Simulation summary

Compound & Symmetry & System & Functional & Remark & Result & lab value \\
\hline
Ag1 Te2 Tm1 & No. 164 & - & r²SCAN+rVV10 & - & mean atomic volume 28 Å³/atom & - \\
Ti$_2$Rh$_6$H & Fm$\bar{3}$m & - & r2SCAN meta-GGA & - & ρ 10.42 g/cm3; energy relative to competing phases -7 meV atom⁻¹; E$_{coh}$ 5.54 eV per atom; D(E$_F$) 0.50 per eV per atom & - \\
PbNi$_2$V$_2$O$_8$ & I4$_1$cd & - & r²SCANh & - & maximum local magnetic moment 1.68 μ_B; J$_s$ 0.00 T; min(E$_{non}$-FM) − E$_{FM}$ -16 meV per magnetic atom & - \\
ordered Mg$_{0.5}$Zn$_{0.5}$S & P$\bar{4}$m2 & - & r2SCAN meta-GGA & - & computed Kane parameter E$_p$ for the transition across the lowest direct bandgap 10.21 eV & - \\
Pt$_2$In$_3$ & P$\bar{3}$m1 & - & DFT (PBEsol) & - & ρ$_{ph}$(300 K) along the most conductive axis 8.38 μΩ cm; ratio of the resistivity along the least conductive direction to that along the most conductive 1.84; Ziman resistivity ρ$_e$-ph at T = 77 K 2.07 μΩ cm; phonon-limited temperature coefficient of resistivity α (300 K) 0.344 % per K; Drude transport lifetime τ$_{tr}$ at T = 300 K 17.9 fs; plasma frequency (PBEsol) 5.25 eV & - \\
K2LiGaF6 & Fm-3m & (100) surface & r2SCAN meta-GGA & - & specific surface energy 0.5 J m⁻² & - \\
RuB$_2$ & P6/mmm & - & r2SCAN meta-GGA & - & computed band-gap energy 0.0 eV & RuB2 (orthorhombic layered, puckered boron honeycomb, Pmmn): band gap 0 eV (metallic, no gap) \\
(10$\bar{1}$3)-oriented TaVB$_4$ surface & P6/mmm & - & r2SCAN meta-GGA & - & specific surface energy 2.3 J m⁻² & - \\
Ba$_3$Al$_{10}$TiO$_{20}$ & C2/m & - & r2SCAN meta-GGA & - & incompressibility 134 GPa & - \\
TaV$_2$C & C2/m & - & r2SCAN meta-GGA & - & formation energy from the elements -0.3 eV per atom & - \\
V$_6$RhCu & Pm$\bar{3}$ & - & r2SCAN meta-GGA & - & mean atomic volume 13 Å³/atom & - \\
Sm3GaO6 & Cmc21 & - & HSE06 hybrid DFT & 4f levels left out & computed band-gap energy 5.3 eV & - \\
CsNaHfTe3 & C2/c & - & DD-RSH-CAM with spin-orbit coupling & - & computed DD-RSH-CAM direct–fundamental gap difference E$_g$,dir − E$_g$ 0.03 eV & - \\
ZnMnF6 & R-3 & temperature: 300 & Boltzmann equation in the hybrid HSE06 & - & phonon ⟨Γ/ω⟩ at 300 K (HSE06, BTE) 3.56 %; wave-like tunneling fraction of κ$_L$ at 300 K from the Boltzmann transport equation with HSE06 8.09 % & - \\
InV2O5 & C2/c & - & r2SCAN meta-GGA & - & magnetic moment per atom 0.4 μB per atom & - \\
Ti$_6$Sn$_2$Si & P$\bar{6}$2m & - & r2SCAN meta-GGA & - & magnetic moment per atom 0.0 μB per atom & - \\